monoclinic Sr3CaTi4O12 in Pm by HSE06 -> computed band gap E_g 3.6 eV
triclinic Sr4TiN4 in P-1 by HSE06 -> computed band gap E_g 2.0 eV
rhombohedral KNbO3 by DD-r2SCANH with spin-orbit coupling -> computed band gap E_g 4.3 eV
Mg7HgZn16S24 in Pm by r2SCANh -> computed band gap E_g 3.5 eV
triclinic BaCa2Si3O9 in P-1 by HSE06 -> computed band gap E_g 6.5 eV
MgB2O4 in C2/c by HSE06 -> computed band gap E_g 8.8 eV
orthorhombic Ba4BiS2 in Cmcm by r2SCAN+rVV10 -> computed band gap E_g 0.0 eV
hexagonal Co3GaPb2 in P6/mmm by r²SCAN -> computed band gap E_g 0.0 eV
Ca35PtN12Te18 in P1 by HSE06 -> computed band gap E_g 2.0 eV
trigonal Ba2Zn(PO4)2 in P-3m1 by HSE06 -> computed band gap E_g 6.3 eV
In4SbAs3 in P-43m by HSE06 -> computed band gap E_g 0.2 eV
YIn(BO3)2 in R-3 by HSE06 -> computed band gap E_g 5.9 eV
KZnScTe3 in Cmcm by HSE06 -> computed band gap E_g 1.8 eV
tetragonal Th2Ga in I4/mcm by r2SCAN+rVV10 -> computed band gap E_g 0.0 eV
Ga2S3 in R-3m by HSE06+D3 -> computed band gap E_g 0.9 eV; vs experiment: Ga2S3 (monoclinic, Cc): band gap = 3.05 eV (single crystal, 300 K, thermoreflectance)
hexagonal MoSi2 by HSE06 -> computed band gap E_g 0.5 eV